Benchmark for C12H28N12O2 (P-1)

Volume
- lab: 8.55 Å³/atom (173 K, diffraction)
- calculated, r2SCAN+rVV10: 8.06 Å³/atom